Simulation summary

When Ag2HgS3SnTe (Cm) is calculated with DFT-HSE06, the atomic volume is 26.9 Å³ per atom.

We ran DFT-PBEsol on KCNS (Pbcm) and found that its atomic volume is 20.5 Å³ per atom. In experiments on it, the volume is 20.93 Å³/atom (diffraction).

We ran DFT-r2SCAN on Ti3PdNi3P4 (Pm) and found that its atomic volume is 13.6 Å³ per atom.

We ran DFT-PBEsol on Li4PbS4Se2Sn (Cm) and found that its atomic volume is 23.3 Å³ per atom.

When Pb7Se6Te (C2/m) is calculated with DFT-HSE06, the atomic volume is 30.1 Å³ per atom.

When L12-ordered CrPt3 is calculated with MACE-MPA-0 (machine-learned potential), the atomic volume is 15.1 Å³ per atom. Measurements on it find a volume of 14.52 Å³/atom (diffraction).

We ran SevenNet-0 (machine-learned potential) on Ba2CaO6Ta (C2/m) and found that its atomic volume is 15.9 Å³ per atom.

When BaBr3Rb (Pmmn) is calculated with r2SCAN+rVV10, the atomic volume is 39.1 Å³ per atom.

When MnPt7Si2 (I4/mmm) is calculated with DFT-PBEsol (remark: not the ground state), the atomic volume is 15.0 Å³ per atom.

We ran DFT-PBEsol on CdMg3S3Te3Zn2 (Pm) and found that its atomic volume is 26.3 Å³ per atom.

We ran BEEF-vdW on Ga5Zn3 (R-3m) and found that its atomic volume is 18.3 Å³ per atom.

When Bi3S2SbSe2Te2 (Cm) is calculated with rev-vdW-DF2, the atomic volume is 29.5 Å³ per atom.